Simulation summary

DFT (PBEsol) run on AlB2-type titanium diboride, biaxially strained by +2.4% in the (10-10) plane finished: D(E) averaged from about 0.2 eV below to about 0.2 eV above EF = 0.137 states/eV per atom, strain-induced change in total energy = 18.87 meV per atom, ⟨σ∥⟩ (tension positive) = 14.34 GPa
DFT (PBEsol) run on Ca3Si5 [No. 189] finished: atomic volume = 21.4 Å³ per atom
hybrid DFT (HSE06) run on Al3BN2P2 [No. 115], biaxially strained by +0.8% in the (001) plane finished: calculated minimum direct energy gap = 1.260 eV, strain-induced change in total energy = 1.214 meV per atom, ⟨σ∥⟩ (tension positive) = 1.878 GPa
DFT (LDA) run on SrAgSCl [P4/nmm] finished: CBM effective mass = 0.25 m_e
B1WC run on Rb2AuCuTe2 [C2/m] finished: calculated band gap = 2.38 eV
PET-OMAD-S (machine-learned potential) run on AlPd2Mg2 [No. 71], uniaxial strain ε = +0.5% along [001] finished: softest optical mode frequency at q = 0 (negative if unstable) = 66.78 cm⁻¹
DFT (PBEsol) run on PbAg2SrS4 [No. 121], uniaxial strain ε = -0.75% along [100] finished: calculated band gap = 0.00 eV
r2SCAN+D3(BJ) run on Pt2TiS3Se3 [No. 8] finished: atomic volume = 20.5 Å³ per atom
N12-SX run on Ga2Ir [No. 225] finished: calculated band gap = 0.00 eV
DFT (r2SCAN) run on KCsSe [No. 131] finished: calculated minimum direct energy gap = 2.148 eV
DFT (r2SCAN) run on RhCuMnHf [No. 216] finished: softest optical mode frequency at q = 0 (negative if unstable) = 123.6 cm⁻¹
r2SCAN+rVV10+SOC run on IrTaNb2 [No. 131] finished: D(E) averaged from about 0.2 eV below to about 0.2 eV above EF = 0.530 states/eV per atom
hybrid DFT (HSE06) run on GaSrSb [No. 156] finished: calculated minimum direct energy gap = 0.791 eV
DFT (LDA) run on AgInSnS4 [I-4] (remark: without LO-TO splitting) finished: ω_max(Γ) = 343 cm⁻¹
PET-OMAD-S (machine-learned potential) run on Ru2SrO6 [No. 162] (remark: without LO-TO splitting) finished: ω_max(Γ) = 720 cm⁻¹; vs expt.: highest zone-centre phonon = 632.5 cm⁻¹ (layered hexagonal, Ru honeycomb, powder, 300 K, polarized Raman)
rVV10 run on Mo3SSe4Te [No. 8] (remark: without LO-TO splitting) finished: ω_max(Γ) = 372 cm⁻¹
MACE-MPA-0+D3(BJ) (machine-learned potential) run on Au2SiS3 [No. 36] (remark: doubtful: it relaxed to a cell whose proportions differ from the given one's by over 8%) finished: enthalpy of formation = -0.36 eV per atom
DFT (LDA) run on CdIn2GeSb4 [I-42m] finished: atomic volume = 32.0 Å³ per atom
optB88-vdW run on Sn2AsPS6 [No. 146] finished: CBM effective mass = 0.43 m_e
HLE16 run on SrSiP2 [No. 122] finished: calculated band gap = 1.87 eV
DFT (PBEsol) run on Ge6Se5Te [C2/m] finished: enthalpy of formation = -0.21 eV per atom
DFT (PBEsol) run on ordered Ge0.8Sn0.2S0.2Se0.8 [No. 160] finished: softest optical mode frequency at q = 0 (negative if unstable) = 45.65 cm⁻¹
SOGGA run on Cd4BeSeTe4 [I-4m2] finished: CBM effective mass = 0.09 m_e
DFT (r2SCAN) run on AgBaP [No. 187], uniaxial strain ε = -3% along [0001] finished: atomic volume = 25.6 Å³ per atom; vs expt.: unstrained AgBaP (P63/mmc): volume = 25.76 Å³/atom (diffraction)